Computed values

## CuCNO (space group R3m, #160)
PBEsol results
me*: 0.63 m₀

## Na3V5O14 (space group P31m)
PBE+U results
total magnetic moment per atom: 0.00 μ_B/atom

## LiAg (space group P3m1, #156), uniaxial strain ε = +3% along [11-20]
PBEsol results
computed band gap Eg: 0.00 eV

## SiCO4 (space group C2)
PBE results
a: 9.033 Å
lattice constant b: 5.267 Å
c lattice constant: 7.091 Å
density: 2.054 g/cm^3
average nearest-neighbour interatomic distance: 1.411 Å
angle β between the conventional lattice vectors a and c: 93.80 °

## SnSb2Te4, ultrathin sheet
PBEsol results
ionization potential (IP): 4.83 eV

## InAlPBi (space group Pm)
LDA results
atomic volume: 27.6 A^3/atom

## TaC (tantalum carbide) (space group P6_3/mmc, #194)
revPBE results
atomic volume: 13.3 A^3/atom
measured: TaC (Fm-3m): volume = 11.04 Å³/atom (diffraction)

## WCoIr (space group Imma, #74)
r²SCAN results
total magnetic moment per atom: 0.53 μ_B/atom

## ordered Sc0.75In0.25N (space group I4/mmm, #139)
HSE03 results
computed band gap Eg: 1.36 eV

## Nb3S4 (space group P63/m)
r²SCAN results
remark: doubtful: it includes the strain energy of another functional's geometry
formation energy from the elements: -1.34 eV atom⁻¹

## Sc2AlN3 (space group P-3m1), P-3m1 order with 17% unlike pairs
MACE-MPA-0 (machine-learned potential) results
atomic volume: 10.5 A^3/atom

## CsMgF3 (space group Pm-3m), +0.8% biaxial strain in the (001) plane
GW (G₀W₀@PBE) results
computed band gap Eg: 10.42 eV